Simulation summary

Crystal, Symmetry, Case, Theory, Mean atomic volume [Å3/atom], expt.
CdPbP₂, No. 115, at p = 2 GPa, GGA-PBE, 26.9, -
Cu₄In₃GaO₈, No. 10, -, GGA-PBEsol, 13.0, -
PbGeCS, R3m, -, rev-vdW-DF2, 19.0, -
In₂NP, No. 160, -, r²SCAN, 20.4, -
Pb3ZrTi2O9, Cmmm, -, SevenNet-l3i5+D3(BJ) (machine-learned potential), 13.1, -
RbO₃Cl, No. 160, -, r²SCAN, 17.3, volume = 17.51 Å³/atom (diffraction)
2H-SiC, P63mc, +1% biaxial strain in the (0001) plane, PET-OMAD-S (machine-learned potential), 10.6, unstrained SiC (P63mc): volume = 10.34 Å³/atom (diffraction)
In₂AlGaO₆, No. 8, -, MACE-MPA-0+D3(BJ) (machine-learned potential), 11.9, -